Simulation summary

According to an estimate of Ce³⁺'s light (r²SCAN+U ΔSCF and a learned potential's force constants, scaled to measurement), Sr₃AlO₄F (I4/mcm) has an estimated energy of Ce³⁺'s 5d-4f emission of 3.19 eV.
At the an estimate of Ce³⁺'s light (r²SCAN+U ΔSCF and a learned potential's force constants, scaled to measurement) level, Sr2Si5N8 (Pmn21) shows an estimated energy of Ce³⁺'s 5d-4f emission of 2.45 eV.